DFT results

* Nb4TeS7 [P3m1]: r2SCAN+D3(BJ) unit cell dimension a 6.799 Å, cell parameter along the c axis 6.110 Å, density ρ 4.912 g/cm³, mean nearest-neighbour distance 2.494 Å, minimum first-shell coordination distance d_min of Nb 2.463 Å, largest Nb–ligand distance in the first coordination shell 2.790 Å
* Nb-Al compound Nb4Al [#69], -1.5% uniaxial deformation along [001]: r2SCAN unit cell dimension a 3.423 Å, lattice parameter b 4.456 Å, cell parameter along the c axis 22.84 Å, density ρ 7.601 g/cm³, mean nearest-neighbour distance 2.786 Å, minimum first-shell coordination distance d_min of Nb 2.770 Å
* Fe2TlS2 (iron thallium sulfide) [#139]: r2SCAN unit cell dimension a 3.656 Å, cell parameter along the c axis 13.04 Å, density ρ 7.244 g/cm³, mean nearest-neighbour distance 2.397 Å; vs measured: a = 3.755, c = 13.35 Å (X-ray diffraction)
* alpha-B6O: r2SCAN unit cell dimension a 5.372 Å, cell parameter along the c axis 12.28 Å, density ρ 2.625 g/cm³, mean nearest-neighbour distance 1.576 Å; vs measured: a = 5.367, c = 12.325 Å, density = 2.64 g/cm³ (B4C type, powder)
* Hg-Sn-Bi compound HgSnBi2 [#225]: r2SCAN unit cell dimension a 7.728 Å, density ρ 10.61 g/cm³, mean nearest-neighbour distance 3.346 Å
* SbIn3S4Te2 [#8], +1.6% uniaxial deformation along [001]: HSE06 unit cell dimension a 13.15 Å, lattice parameter b 7.619 Å, cell parameter along the c axis 8.407 Å, density ρ 4.220 g/cm³, mean nearest-neighbour distance 2.535 Å, minimum first-shell coordination distance d_min of Te 2.723 Å
* Mn-Fe-Al compound Mn4Fe3Al [#71]: PBEsol (remark: doubtful) unit cell dimension a 3.886 Å, lattice parameter b 3.914 Å, cell parameter along the c axis 11.47 Å, density ρ 7.886 g/cm³, mean nearest-neighbour distance 2.380 Å
* Ta2NbTe4 [Pm]: r2SCAN unit cell dimension a 10.79 Å, lattice parameter b 3.645 Å, cell parameter along the c axis 10.80 Å, density ρ 8.714 g/cm³, mean nearest-neighbour distance 2.806 Å, lattice parameter β (conventional cell) 120.0 °
* Sc-Fe-Co-Al compound Sc2Fe2CoAl [#12], +1% biaxial strain parallel to (100): PBEsol unit cell dimension a 8.529 Å, lattice parameter b 4.966 Å, cell parameter along the c axis 4.950 Å, density ρ 5.574 g/cm³, mean nearest-neighbour distance 2.600 Å, minimum first-shell coordination distance d_min of Co 2.467 Å
* HgInTeI [#156], -1.6% biaxial strain parallel to (0001): HSE06+D3 unit cell dimension a 4.268 Å, cell parameter along the c axis 9.300 Å, density ρ 6.450 g/cm³, mean nearest-neighbour distance 2.789 Å, minimum first-shell coordination distance d_min of In 2.667 Å, largest In–ligand distance in the first coordination shell 2.821 Å
* Zn3CuS4 (zinc copper sulfide) [#215]: r2SCAN unit cell dimension a 5.335 Å, density ρ 4.241 g/cm³, mean nearest-neighbour distance 2.294 Å, minimum first-shell coordination distance d_min of S 2.277 Å, largest S–ligand distance in the first coordination shell 2.322 Å
* C10H14O4Pt [#2], -0.5% biaxial strain parallel to (001): r2SCAN+rVV10 unit cell dimension a 5.673 Å, lattice parameter b 6.747 Å, cell parameter along the c axis 7.907 Å, density ρ 2.519 g/cm³, mean nearest-neighbour distance 1.173 Å, minimum first-shell coordination distance d_min of Pt 1.983 Å; vs measured: C10H14O4Pt (P-1): a = 5.724, b = 7.075, c = 7.942 Å (single crystal, 200 K, single-crystal X-ray diffraction, on the paper's own axes)
* BaGeAs2O8 [C2/m]: r2SCAN unit cell dimension a 8.106 Å, lattice parameter b 5.338 Å, cell parameter along the c axis 7.812 Å, density ρ 4.811 g/cm³, mean nearest-neighbour distance 1.794 Å, lattice parameter β (conventional cell) 95.03 °
* MgGeP2 [#122]: HSE06 unit cell dimension a 5.754 Å, cell parameter along the c axis 10.61 Å, density ρ 3.005 g/cm³, mean nearest-neighbour distance 2.380 Å, minimum first-shell coordination distance d_min of Ge 2.328 Å, largest Ge–ligand distance in the first coordination shell 2.328 Å; vs measured: MgGeP2 (sphalerite, F-43m): density = 2.92 g/cm³ (298 K, X-ray)
* Os-Rh-Pt-Ni compound OsRhPtNi [#47], +2.4% biaxial strain parallel to (010): r2SCAN unit cell dimension a 3.836 Å, lattice parameter b 3.697 Å, cell parameter along the c axis 3.900 Å, density ρ 16.42 g/cm³, mean nearest-neighbour distance 2.664 Å, minimum first-shell coordination distance d_min of Ni 2.664 Å
* 8H-ZnS, +2.4% biaxial strain parallel to (11-20): HSE06 unit cell dimension a 3.887 Å, cell parameter along the c axis 25.66 Å, density ρ 3.937 g/cm³, mean nearest-neighbour distance 2.364 Å, minimum first-shell coordination distance d_min of Zn 2.363 Å, largest Zn–ligand distance in the first coordination shell 2.389 Å; vs measured: unstrained ZnS (8H, P63mc): a = 3.82, c = 24.96 Å; unstrained ZnS (phase not stated): density = 4.04 g/cm³
* NaP3O8 [#12]: HSE06 unit cell dimension a 7.575 Å, lattice parameter b 4.838 Å, cell parameter along the c axis 7.495 Å, density ρ 2.949 g/cm³, mean nearest-neighbour distance 1.600 Å, lattice parameter β (conventional cell) 90.51 °
* TiCoSi [Pnma], -2.4% biaxial strain in the (001) plane: r2SCAN unit cell dimension a 5.953 Å, lattice parameter b 3.604 Å, cell parameter along the c axis 6.960 Å, density ρ 6.000 g/cm³, mean nearest-neighbour distance 2.353 Å, minimum first-shell coordination distance d_min of Co 2.249 Å; vs measured: TiCoSi (Pnma): a = 6.1 Å (powder, Guinier X-ray diffraction, on the paper's own axes)
* Ce3Pt4Ge2Si2 [#71], 4.5 GPa: PBEsol unit cell dimension a 3.913 Å, lattice parameter b 4.154 Å, cell parameter along the c axis 24.95 Å, density ρ 11.48 g/cm³, mean nearest-neighbour distance 2.573 Å, minimum first-shell coordination distance d_min of Ge 2.425 Å
* Ga2Al5P7 (gallium aluminum phosphide) [#160]: HSE06 unit cell dimension a 3.866 Å, cell parameter along the c axis 66.28 Å, density ρ 2.853 g/cm³, mean nearest-neighbour distance 2.367 Å
* GdSc2ZnN [P4/mmm], at 5 GPa: PBEsol unit cell dimension a 4.317 Å, cell parameter along the c axis 4.660 Å, density ρ 6.244 g/cm³, mean nearest-neighbour distance 2.372 Å, minimum first-shell coordination distance d_min of Sc 2.158 Å, largest Sc–ligand distance in the first coordination shell 2.158 Å
* PuPd2Si2 (plutonium palladium silicide) [#139], +1.6% biaxial strain parallel to (110): PBEsol unit cell dimension a 4.013 Å, cell parameter along the c axis 10.41 Å, density ρ 10.17 g/cm³, mean nearest-neighbour distance 2.531 Å, minimum first-shell coordination distance d_min of Si 2.355 Å, largest Si–ligand distance in the first coordination shell 2.461 Å
* PbHgS2 (lead mercury sulfide) [#156], 2 GPa: r2SCAN unit cell dimension a 4.149 Å, cell parameter along the c axis 7.822 Å, density ρ 6.722 g/cm³, mean nearest-neighbour distance 2.600 Å, average Hg-site bond length (4 nearest neighbors) 2.542 Å
* Rh3ReAs4 (rhodium rhenium arsenide) [#6], +2% biaxial strain parallel to (001): r2SCAN unit cell dimension a 5.798 Å, lattice parameter b 3.598 Å, cell parameter along the c axis 6.118 Å, density ρ 10.34 g/cm³, mean nearest-neighbour distance 2.458 Å, minimum first-shell coordination distance d_min of Rh 2.458 Å
* Ag4AlGaB2S8 [#5]: HSE06 unit cell dimension a 7.922 Å, lattice parameter b 9.556 Å, cell parameter along the c axis 7.922 Å, density ρ 4.465 g/cm³, mean nearest-neighbour distance 2.134 Å, lattice parameter β (conventional cell) 90.00 °
* BaHgAsF [#129], 3 GPa: r2SCAN unit cell dimension a 4.436 Å, density ρ 8.089 g/cm³, mean nearest-neighbour distance 2.711 Å, minimum first-shell coordination distance d_min of Ba 2.627 Å, largest Ba–ligand distance in the first coordination shell 2.627 Å, volumetric change -5.327 %
* Ba4NiAgO8 (barium nickel silver oxide) [#65], +1% uniaxial deformation along [100]: r2SCAN unit cell dimension a 5.810 Å, lattice parameter b 12.99 Å, cell parameter along the c axis 5.731 Å, density ρ 6.480 g/cm³, mean nearest-neighbour distance 2.163 Å, minimum first-shell coordination distance d_min of Ba 2.628 Å
* C8H7ClO2Ru [#2], +3% biaxial strain parallel to (001): r2SCAN+D3(BJ) unit cell dimension a 6.939 Å, lattice parameter b 7.794 Å, cell parameter along the c axis 9.233 Å, density ρ 1.981 g/cm³, mean nearest-neighbour distance 1.225 Å, minimum first-shell coordination distance d_min of Ru 1.858 Å
* C4Cl3CoO4Ge [#146], 2 GPa: r2SCAN+D3(BJ) unit cell dimension a 9.413 Å, cell parameter along the c axis 8.533 Å, density ρ 2.663 g/cm³, mean nearest-neighbour distance 1.498 Å, minimum first-shell coordination distance d_min of Cl 2.152 Å, largest Cl–ligand distance in the first coordination shell 2.152 Å
* C14H4S12 [#2], 2 GPa: r2SCAN+D3(BJ) unit cell dimension a 5.953 Å, lattice parameter b 6.164 Å, cell parameter along the c axis 11.57 Å, density ρ 2.266 g/cm³, mean nearest-neighbour distance 1.435 Å, minimum first-shell coordination distance d_min of C 1.082 Å
* Au-Zn-Ga compound AuZn5Ga4 [#166]: r2SCAN unit cell dimension a 3.019 Å, cell parameter along the c axis 61.17 Å, density ρ 8.281 g/cm³, mean nearest-neighbour distance 2.680 Å
* K7NaO4 [Imm2]: r2SCAN unit cell dimension a 8.264 Å, lattice parameter b 8.591 Å, cell parameter along the c axis 8.194 Å, density ρ 2.059 g/cm³, mean nearest-neighbour distance 2.524 Å